First-principles data

| formula | symmetry | system | observed | method | remark | result |
|---|---|---|---|---|---|---|
| Pt5SeZn | P4/mmm | - | - | hybrid DFT (HSE06) | - | theoretical bandgap 0.00 eV |
| MnRu2V | P4/mmm | - | - | optB86b-vdW | - | total magnetic moment per atom 0.89 μB per atom |
| RuRhAl | Cmcm | - | - | DFT-PBEsol | - | mean atomic volume 13.7 Å³ per atom |
| MoReS8Sn2 | P3m1 | - | - | r2SCAN+rVV10 | doubtful: differences from other cells or methods may come from unequal k-meshes, smearings or other settings | lowest Γ-point phonon frequency excluding acoustic modes (imaginary reported as negative) -41.53 1/cm |
| Cl3Cs2FH2 | Fmm2 | - | - | PET-MAD-S 1.6+D3(BJ) (machine-learned potential) | without LO-TO splitting | maximum zone-center phonon frequency (no LO-TO splitting) 2739 1/cm |
| Li2Ta2SeS3 | P3m1 | +0.75% uniaxial strain along [1-100] | - | DFT (r2SCAN) | without LO-TO splitting | maximum zone-center phonon frequency (no LO-TO splitting) 451 1/cm |
| GaMgNiRu | F-43m | - | - | HISS | - | elastic stiffness constant C44 112.8 GPa; VRH Poisson's ratio 0.252; polycrystalline longitudinal sound velocity 6.094 km s⁻¹; S-wave velocity of the polycrystalline material 3.508 km s⁻¹; θD from elastic constants 493.0 K |
| Sr2LuAsO6 | C2/m | - | - | DFT (r2SCAN) | - | mean distance between the arsenic site and the 6 closest atoms 1.841 Å |
| ordered Ba0.125Sr0.875Sn2 | Pm | - | - | optB88-vdW | doubtful: it includes the strain energy of another functional's geometry | E_form -0.45 eV/atom |
| chalcopyrite copper indium diselenide | - | at 1 GPa | CuInSe2 (chalcopyrite, I-42d) at ambient pressure: band gap 1.02 eV (approximate) | hybrid DFT (HSE06) | - | theoretical bandgap 0.80 eV |
| Sr2SBr2 | C2/m | - | - | HSE06+D3 | - | theoretical bandgap 4.69 eV |
| Ga6InP7 | I-4m2 | - | - | BEEF-vdW | - | harmonic mean of the directional hole effective masses 0.210 m0 |
| VW | Pm-3m | - | - | hybrid DFT (HSE06) | - | mean atomic volume 14.3 Å³ per atom |
| Ge2N2O | Cmc21 | +3% uniaxial strain along [010] | unstrained Ge2N2O (Cmc21): volume 13.68 Å³/atom (diffraction) | DFT (r2SCAN) | - | mean atomic volume 14.1 Å³ per atom |
| Be2CdS2Se2Te2Zn3 | P1 | - | - | hybrid DFT (HSE06) | - | Hill-averaged shear modulus GH 30.89 GPa; Hill Young's modulus EH 79.34 GPa; maximum zone-centre phonon frequency ω_max of the modelled cell 495.7 1/cm; Be2Zn3CdSe4Te2–Be2Zn3CdS4Te2 mixing energy (P1 endmembers as reference) 13.63 meV per atom; VRH Poisson's ratio 0.284; polycrystalline longitudinal sound velocity 4.548 km s⁻¹ |
| L12 Co3Ti | Pm-3m | +1.5% biaxial strain in the (001) plane | - | SOGGA | without LO-TO splitting | maximum zone-center phonon frequency (no LO-TO splitting) 299 1/cm |